Simulation summary

Compound & Symmetry & System & Functional & Remark & Result & lab value \\
\hline
C$_{14}$H$_8$O$_2$ & P2$_1$/c, #14 & - & r2SCAN+D3(BJ) & doubtful: two programs disagree under rVV10 & lattice constant a 11.61 Å; lattice parameter b 5.651 Å; unit-cell parameter c 7.580 Å; β (conventional cell) 109.0 deg & - \\
Sn$_2$SrRb$_2$S$_4$ & C2/m, #12 & -1% biaxial strain in the (001) plane & PET-OMAD-S (machine-learned potential) & - & atomic volume 29.0 A^3/atom & - \\
AuCd4 & I4/mmm & - & GGA-PBEsol & - & mass density 10.83 g/cm3; mean nearest-neighbor separation 2.973 Å; lattice constant a 3.063 Å; unit-cell parameter c 21.13 Å; mean distance between the cadmium site and the 12 closest atoms 3.059 Å & - \\
Sc4Mn4PbSi3 & I4mm & spins alternating (101) planes & optB88-vdW & - & mean density of states in a window of roughly ±0.4 eV centred on E$_F$ 0.876 states/eV per atom; maximum spin magnetic moment on a single atom 0.856 μB & - \\
SrNiF6 & R-3 & - & GGA-PBEsol & - & atomic volume 13.5 A^3/atom & SrNiF6 (R-3m): volume 12.02 Å³/atom (diffraction) \\
Ga$_2$NiHf$_6$ & P$\bar{6}$2m, #189 & - & r2SCAN meta-GGA & - & ΔE$_f$ -0.43 eV atom⁻¹ & - \\
C$_6$H$_{10}$Se$_6$ & C2, #5 & at 6 GPa & r2SCAN+D4 & - & calculated E$_g$ (direct) 1.243 eV & - \\
monoclinic PdPtCu$_2$O$_4$ & P2/m, no. 10 & under uniaxial strain of -1% in the [001] direction & r2SCAN meta-GGA & - & optical reflectance for 589 nm light 67.04 %; refractive index n (λ = 589 nm) 1.173; optical constant k at λ = 589 nm 3.085; refractive index n (λ = 193 nm) 1.052; optical constant k at λ = 193 nm 1.184 & - \\